Simulation summary

DFT (PBE) gives C replacing N (site 7 of 8) in GeSi5N8 (space group Pm, #6) (6.25% C-doped) a net spin moment of the cell of 1 μB and a largest spin moment on one atom of 0.759 μB. DFT (PBEsol) gives the (001) face of niobium disulphide (NbS2) (space group P42/mnm, #136) (slab thickness = 4.9 Å) a surface energy of 1.08 J/m2. Experiment gives CdS (P63mc) an electron affinity of 4.8 eV (single crystal, photoemission). DFT (PBEsol) predicts that the wurtzite cadmium sulphide(11-20) surface (space group P63mc, #186) (slab thickness = 12.4 Å) has an electron affinity of 4.44 eV. DFT (r2SCAN) gives a neutral Si-on-Pt antisite defect (site 4 of 4) in Pt4GeSi3 (space group Pm, #6) (32 atoms per supercell) a mean outward shift of the defect site's first shell of neighbours of -0.002 Å and a largest shift of a host atom of 0.222 Å.